Calculated properties

According to r²SCAN+rVV10, trigonal ScI2 (space group P-3m1) has a calculated band gap of 0.00 eV.

At the r²SCAN+rVV10 level, orthorhombic Cd2SeS (space group Pmc21) shows a calculated band gap of 1.30 eV.

According to DD-RSH-CAM, rhombohedral Li4NaCl5 (space group R-3m) has a calculated band gap of 9.33 eV.

According to hybrid DFT (HSE06), Li5TcO6 (space group C2/m) has a calculated band gap of 2.58 eV.

At the DFT (r2SCAN) level, Rh4P5Te3 (space group R3) shows a calculated band gap of 0.00 eV.

According to QSGW, PbSbO2Br (space group I4mm) has a calculated band gap of 3.29 eV. Experiment gives PbSbO2Br (alloy, I4/mmm) a band gap of 2.67 eV (UV/Vis diffuse reflectance).

According to DD-r²SCANH with spin-orbit coupling, palmierite-type V2Ba3O8 has a calculated band gap of 6.65 eV. In experiments on it, the optical gap is 3.57 eV (powder, diffuse reflectance edge).

At the DFT (r2SCAN) level, tetragonal Th16As2O29 (space group I-42m) shows a calculated band gap of 2.79 eV.